First-principles data

With DFT (PBEsol), we obtain for CaMn2PAs (P3m1) (at 2 GPa) an atomic volume of 18 Å³ per atom.
With MACE-MPA-0 (machine-learned potential), we obtain for trigonal NbZr2O6 (P-3m1) an atomic volume of 11 Å³ per atom.
With WC, we obtain for tetragonal YAlAs2 (P4/mmm) an atomic volume of 22 Å³ per atom.
With DFT-LDA, we obtain for monoclinic SnGeSi (Cm) an atomic volume of 24 Å³ per atom.
Calculations on monoclinic PtNi7Ge7Si (Cm) (+1.6% biaxial strain in the (001) plane) with r2SCAN meta-GGA yield an atomic volume of 14 Å³ per atom.
With EAM (force field), we obtain for cubic NiAl2 (Fm-3m) an atomic volume of 17 Å³ per atom.
With DFT (PBE), we obtain for monoclinic CoIr2NiSi4 (Pm) (at 4 GPa) an atomic volume of 13 Å³ per atom.
With MACE-MPA-0 (machine-learned potential), we obtain for monoclinic Ge2Sb2Te5 (Cm) an atomic volume of 32 Å³ per atom.
With DFT (PBE), we obtain for PbFCl-type SrFI an atomic volume of 30 Å³ per atom.
Calculations on Ge-I with DFT-LDA yield an atomic volume of 22 Å³ per atom. Experiment gives it a volume of 22.63 Å³/atom (298 K, diffraction).
With DFT (PBEsol), we obtain for InTe (Fm-3m) (at 0.5 GPa) an atomic volume of 29 Å³ per atom. In experiments on InTe (Fm-3m) at ambient pressure, the volume is 29.22 Å³/atom (diffraction).
Calculations on L12 FePd3 with DFT (PBE) yield an atomic volume of 15 Å³ per atom.
With MACE-MPA-0 (machine-learned potential), we obtain for rhombohedral ordered Ge0.9Si0.1 (R3m) (+1% uniaxial strain along [11-20]) an atomic volume of 23 Å³ per atom.
Calculations on Pb7S4Se3 (R-3m) (R-3m order with 29% unlike pairs) with DFT-LDA yield an atomic volume of 27 Å³ per atom.
Calculations on Ga5PAs4 (Cm) with r2SCAN meta-GGA yield an atomic volume of 22 Å³ per atom.
With MACE-MPA-0 (machine-learned potential), we obtain for tetragonal Ba2CuWO6 (I4/mmm) an atomic volume of 14 Å³ per atom. In experiments on Ba2CuWO6 (I4/m), the volume is 13.37 Å³/atom (diffraction).
Calculations on orthorhombic SrPbAsI (Pmm2) with PBE+D3(BJ) yield an atomic volume of 45 Å³ per atom.
Calculations on tetragonal NaCsSe (P4/nmm) with WC yield an atomic volume of 36 Å³ per atom. In the lab, NaCsSe (P4/nmm) shows a volume of 33.56 Å³/atom (diffraction).
Calculations on monoclinic NbWAs2P2 (Cm) with DFT (PBEsol) yield an atomic volume of 16 Å³ per atom.
With PET-OMAD-S (machine-learned potential), we obtain for Ag (Fm-3m) an atomic volume of 17 Å³ per atom. Experimentally, it has a volume of 16.87 Å³/atom (diffraction).
Calculations on Zr2Al3C4 (P63/mmc) (+1% biaxial strain in the (11-20) plane) with DFT (PBE) yield an atomic volume of 12 Å³ per atom.
Calculations on W5S6Se4 (Cm) (-1.6% biaxial strain in the (001) plane) with GFN1-xTB (tight binding) yield an atomic volume of 17 Å³ per atom.
Calculations on rhombohedral SrPbF4 (R-3m) (+2% biaxial strain in the (0001) plane) with MACE-MPA-0 (machine-learned potential) yield an atomic volume of 18 Å³ per atom.
With DFT (PBE), we obtain for monoclinic Ga3AlAs2Sb2 (Cm) an atomic volume of 27 Å³ per atom.
Calculations on trigonal AlB2As3 (P3m1) with DFT-LDA yield an atomic volume of 16 Å³ per atom.
Calculations on orthorhombic KScSn2O6 (Amm2) (at 8 GPa) with DFT-LDA yield an atomic volume of 12 Å³ per atom.
Calculations on cubic BN (F-43m) (at 3 GPa) with DFT (PBEsol) yield an atomic volume of 6 Å³ per atom. Measurements on BN (F-43m) at ambient pressure find a volume of 5.91 Å³/atom (diffraction).
With DFT (PBE), we obtain for monoclinic SnPS3 (P21/c) (+0.75% biaxial strain in the (001) plane) an atomic volume of 24 Å³ per atom. In experiments on unstrained SnPS3 (P21/c), the volume is 22.66 Å³/atom (diffraction).
With r2SCAN meta-GGA, we obtain for monoclinic FeCr2Se4 (C2/m) (+1.5% biaxial strain in the (010) plane) an atomic volume of 16 Å³ per atom.
With WC, we obtain for NiGe (Pm-3m) an atomic volume of 13 Å³ per atom. When NiGe (Pnma) is measured, the volume is 13.40 Å³/atom (diffraction).
Calculations on Zr3SiO8 (Pmm2) with DFT-LDA yield an atomic volume of 10 Å³ per atom.
Calculations on cubic C (Fd-3m) (+1.5% biaxial strain in the (001) plane) with DFT-LDA yield an atomic volume of 6 Å³ per atom. As measured, unstrained C (Fd-3m) has a volume of 5.67 Å³/atom (303 K, diffraction).